Calculated properties

compound & symmetry & system & measured & theory & remark & result \\
\hline
1T-titanium diselenide & P-3m1 & biaxially strained by -2.4% in the (0001) plane, cell otherwise fixed & - & LDA+SOC & - & density of states N(E) averaged over approximately EF ± 0.2 eV 0.341 states/eV per atom; Fermi velocity averaged over the Fermi surface 4.679 10⁵ m/s \\
cubic perovskite NbSrO3 & - & - & NbSrO3 (Pnma): volume 13.07 Å³/atom (diffraction) & PBE & - & V/N 13 Å3/atom \\
tetragonal Tl2Zn3CrSe4 & P-4m2 & in the unit cell of CrCo3Tl2Se4 & - & LDA & - & net magnetic moment μ 0.4 μB/atom \\
trigonal WAlCN & P3m1 & - & - & PBEsol & - & V/N 12 Å3/atom \\
orthorhombic FeSbAs & Pmn21 & biaxially strained by +1% in the (001) plane, cell otherwise fixed & - & PBE & - & strain energy per atom 3.161 meV atom⁻¹; mean in-plane stress (negative in compression) 2.873 GPa \\
LiSbO2 & P3m1 & at 2 GPa & - & PBE+D3(BJ) & doubtful & unit cell dimension c 4.547 Å; min. Sb–1NN distance 1.988 Å; maximum distance from Sb to its first-shell neighbors 1.988 Å \\
trigonal WTiHfN3 & P3m1 & - & - & PET-OMAD-S (machine-learned potential) & without LO-TO splitting & highest phonon wavenumber at q = 0 (without LO–TO splitting) 584 cm^-1 \\
Zr3Cl4F2 & - & sheet, +0.75% uniaxial strain in its plane, at right angles to a shortest lattice vector & - & PBEsol & - & mean nearest-neighbour distance 2.390 Å; thickness d from the bottommost to the topmost atom 3.556 Å; min. Cl–1NN distance 2.574 Å; maximum distance from Cl to its first-shell neighbors 2.587 Å; in-plane lateral strain -0.141 % \\
AlBN2 & Cm & +1% biaxial strain in the (001) plane & - & PBEsol & - & me* 0.75 m₀ \\
cubic Cs2PtI6 (cesium hexaiodoplatinate) & Fm-3m & - & optical gap 1.3 eV (powder, UV-vis-NIR with integrating sphere) & PBEsol & - & computed energy gap 0.4 eV \\
orthorhombic W7Ta & Cmmm & - & - & r2SCAN+SOC & doubtful: it includes the strain energy of another functional's geometry & heat of formation 0.0 eV per atom \\
FeCoC2 & Pmc21 & on the lattice of FeCoB2 & - & PBE & doubtful & maximum local spin moment 0.315 μ_B \\